At the PBEsol level, Al2GaAsN4 (I-42m, No. 121) shows an average volume per atom of 11.9 Å³ per atom. At the r2SCAN level, AgNi2Si (Fm-3m, No. 225) shows an average volume per atom of 12.3 Å³ per atom. According to PBE, damiaoite (In2Pt) has an average volume per atom of 23.0 Å³ per atom. Experiment gives it a volume of 21.37 Å³/atom (diffraction). At the WC level, sphalerite (ZnS) (at 1.5 GPa) shows an average volume per atom of 18.9 Å³ per atom. When ZnS (F-43m) at ambient pressure is measured, the volume is 19.09 Å³/atom (diffraction). According to PBEsol, Au2S (Pn-3m, No. 224) has an average volume per atom of 24.0 Å³ per atom. Experiment gives it a volume of 21.09 Å³/atom (diffraction). At the PET-OMAD-S (machine-learned potential) level, wurtzite HgSe shows an average volume per atom of 28.8 Å³ per atom. Experiment gives HgSe (F-43m) a volume of 27.98 Å³/atom (diffraction). According to PBEsol, Cd2SeS (P-4m2) has an average volume per atom of 26.5 Å³ per atom. At the PBEsol level, LiKSe (P4/nmm, No. 129) shows an average volume per atom of 23.8 Å³ per atom. In the lab, it shows a volume of 24.62 Å³/atom (diffraction). At the PET-OMat-S (machine-learned potential) level, CuLi2Sb (F-43m, No. 216) (+1% uniaxial strain along [111]) shows an average volume per atom of 16.0 Å³ per atom. At the PET-OMat-S (machine-learned potential) level, ordered Ga0.25Al0.75Sb (P3m1, No. 156) shows an average volume per atom of 30.2 Å³ per atom. According to LDA, AlB2-type ZrB2 has an average volume per atom of 9.9 Å³ per atom. Experimentally, ZrB2 (P6/mmm) has a volume of 10.18 Å³/atom (diffraction). At the PET-OMAD-S (machine-learned potential) level, BaHgO2 (R-3m) shows an average volume per atom of 23.5 Å³ per atom. In experiments on BaHgO2 (P6322), the volume is 20.59 Å³/atom (diffraction). At the PET-OMat-S+D3(BJ) (machine-learned potential) level, SnO2 (P-3m1, No. 164) shows an average volume per atom of 13.7 Å³ per atom. As measured, SnO2 (P42/mnm) has a volume of 11.91 Å³/atom (diffraction). According to PET-OMAD-S (machine-learned potential), K4HCl3 (Pm-3m) has an average volume per atom of 29.3 Å³ per atom. According to r2SCAN, AgCuSn2 (P-3m1) has an average volume per atom of 20.9 Å³ per atom. According to Tersoff (force field), B3 ZnO (+3% biaxial strain in the (111) plane) has an average volume per atom of 12.2 Å³ per atom. Experiment gives unstrained ZnO (P63mc) a volume of 11.90 Å³/atom (293 K, diffraction). At the PBEsol level, ordered Al0.5Ga0.5N (R-3m, No. 166) shows an average volume per atom of 8.8 Å³ per atom. According to r2SCAN, gamma-CuTi (P4/nmm, No. 129) (-1.2% biaxial strain in the (110) plane) has an average volume per atom of 13.9 Å³ per atom. As measured, unstrained CuTi (P4/nmm) has a volume of 14.22 Å³/atom (diffraction). At the AM05 level, Mo2CGe (P63/mmc) shows an average volume per atom of 13.0 Å³ per atom. According to PBEsol, vacancy-ordered double perovskite Rb2TeBr6 (Fm-3m, No. 225) has an average volume per atom of 34.2 Å³ per atom. According to LDA, CsCl-type AgY has an average volume per atom of 22.2 Å³ per atom. Experimentally, AgY (Pm-3m) has a volume of 23.70 Å³/atom (diffraction). At the PBE level, InBP2 (P-4m2, No. 115) shows an average volume per atom of 18.1 Å³ per atom. According to PET-OMat-S (machine-learned potential), tetragonal SiS2 (-3% biaxial strain in the (001) plane) has an average volume per atom of 22.6 Å³ per atom. As measured, unstrained SiS2 (I-42d) has a volume of 21.34 Å³/atom (diffraction). At the r2SCAN level, ordered Ta0.5Nb0.5C (P4/mmm, No. 123) shows an average volume per atom of 11.2 Å³ per atom. At the GFN1-xTB (tight binding) level, Ge2SiC (P-4m2) (-2% uniaxial strain along [001]) shows an average volume per atom of 17.8 Å³ per atom. According to PBE+D3(BJ), berndtite (SnS2) (P-3m1, No. 164) has an average volume per atom of 22.5 Å³ per atom. At the PET-OMAD-S (machine-learned potential) level, rock-salt PbTe (at 2 GPa) shows an average volume per atom of 32.1 Å³ per atom. In experiments on PbTe (Fm-3m) at ambient pressure, the volume is 29.18 Å³/atom (diffraction). According to EAM (force field), Al5AgTa2 (P4/mmm, No. 123) has an average volume per atom of 16.9 Å³ per atom. According to PBEsol, BiMgK (P4/nmm, No. 129) has an average volume per atom of 33.0 Å³ per atom. According to optB88-vdW, Al4CuRu (I422, No. 97) has an average volume per atom of 15.8 Å³ per atom. According to WC, LiC (Immm) (+1.6% biaxial strain in the (001) plane) has an average volume per atom of 11.8 Å³ per atom. Experiment gives unstrained LiC (Immm) a volume of 11.99 Å³/atom (diffraction). According to PBEsol, galena (PbS) (Fm-3m, No. 225) (+3.6% biaxial strain in the (001) plane) has an average volume per atom of 27.4 Å³ per atom. In experiments on unstrained PbS (Fm-3m), the volume is 26.15 Å³/atom (diffraction).